Calculated properties

Formula & Space group & Method & Formation energy [eV per atom] & expt. \\
\hline
Ta5CuAu4 & Cmmm & DFT-PBEsol & -0.05 & - \\
Bi2S3 & R-3m & r2SCANh & -0.38 & Bi2S3 (Pnma): formation enthalpy = -143.1 kJ/mol, or -0.2966 eV/atom (298 K, tabulated standard enthalpy of formation) \\